Simulation summary

FrCrSe2O8 (R-3, rhombohedral)
functional: r2SCAN+U shifted to the HSE06 gap
refractive index at 589 nm (across c): 1.76
refractive index at 589 nm (along c): 1.74

Cs2AgZn(SCN)5 (Pmn21)
functional: r2SCAN
volume: 22.7 Å³/atom
observed: volume = 22.55 Å³/atom (293 K, diffraction)

Cu2LaSb2O4Se2 (I4/mmm, tetragonal)
functional: r2SCAN+rVV10
states at the Fermi level: 0.20 per eV per atom

La3GaBr3 (Pm-3m)
functional: r2SCAN+rVV10
bulk modulus: 49 GPa

Cu4Te3S (Pmn2_1, orthorhombic)
functional: r2SCAN
mean Bader basin volume (Cu): 15.3 Å³
mean Bader basin volume (Te): 32.4 Å³
mean Bader basin volume (S): 23.0 Å³

C17H12FNO (P-1, triclinic)
functional: r2SCAN+rVV10
elastic constant (C44): 4.6 GPa
elastic constant (C55): 5.6 GPa
elastic constant (C66): 9.1 GPa
elastic constant (C14): 0.2 GPa
elastic constant (C15): 1.0 GPa
elastic constant (C16): 1.3 GPa

BaTeF6 (Fdd2, orthorhombic)
functional: r2SCAN
r2SCAN gap without the coupling: 6.03 eV

SmRhBi (Pnma)
functional: r2SCAN
absorption of a small sphere in water (400 to 700 nm): 13 μm²/μm³
absorption of a small sphere in water (700 to 1350 nm): 7.2 μm²/μm³